Simulation summary

formula & symmetry & experimental value & method & magnetization M [μB per atom] \\
\hline
rhombohedral Mo3Te3Se & R-3 & - & r²SCAN+rVV10 & 0.0 \\
2H-strontium cobaltite & - & SrCoO3 (cubic perovskite, Pm-3m): saturation moment per atom = 0.5 μB & r²SCAN & 0.2 \\
Sb2OCl8 & P-1 & - & r²SCAN+D3 & 0.0 \\
orthorhombic thallium cobalt selenide Tl2Co3Se4 & Ibam & - & r²SCAN & 0.0 \\
cubic cesium silver yttrium chloride Cs2AgYCl6 & Fm-3m & - & r²SCAN+rVV10 & 0.0 \\
monoclinic strontium tantalum vanadium oxide Sr2TaVO6 & C2/m & - & r²SCAN+U & 0.0 \\
Ca2BrCl3 & P21/m & - & r²SCAN+rVV10 & 0.0 \\
GaTaO4 & Pbcn & - & HSEsol & 0.0 \\